DFT results

With PBE0, we obtain for TeSe2 in C2/m (-1.5% biaxial strain in the (100) plane) a calculated VBM–CBM gap of 1.71 eV.
Calculations on rhombohedral LaZrN<sub>2</sub> in R-3m with GGA-PBEsol yield a mean atomic volume of 14.2 Å^3/atom.
With r²SCAN, we obtain for ScZrZnCd in I4/mmm a mean atomic volume of 20.1 Å^3/atom.
Calculations on tetragonal PdRh<sub>2</sub> in I4/mmm with PET-OMat-S (machine-learned potential) yield a heat of formation of 0.05 eV/atom.
Calculations on 2H delafossite CuAlO<sub>2</sub> (12 GPa) with GGA-PBEsol yield a mean atomic volume of 9.3 Å^3/atom. When CuAlO2 (P63/mmc) at ambient pressure is measured, the volume is 9.99 Å³/atom (diffraction).
With GGA-PBEsol, we obtain for Ga2Si2O7 in Fd-3m a VRH Poisson's ratio of 0.377, a longitudinal acoustic velocity (polycrystalline average) of 8.094 km/s, an aggregate shear-wave velocity V<sub>S</sub> of 3.594 km/s and an elastic-constant Debye temperature T<sub>D</sub> of 588.1 K.
Calculations on tetragonal CuTaN<sub>2</sub> in P4/mmm with GGA-PBEsol yield an in-plane ρλ product of 7.816 10⁻¹⁶ Ω m² and a ρ<sub>0λ</sub> along c of 7.183 10⁻¹⁶ Ω m².
With r²SCAN, we obtain for tetragonal MgBeSi<sub>2</sub>As<sub>4</sub> in I-4 a directionally averaged hole effective mass (harmonic mean) of 0.270 m_0, an isotropic shear modulus μ (Hill approximation) of 43.73 GPa, an E<sub>VRH</sub> of 109.6 GPa, a highest Γ-point phonon frequency of the simulation cell of 476.9 cm^-1, a mixing energy relative to MgSiAs<sub>2</sub> and BeSiAs<sub>2</sub> in the I-42d structure of 46.00 meV per atom and a VRH Poisson's ratio of 0.254.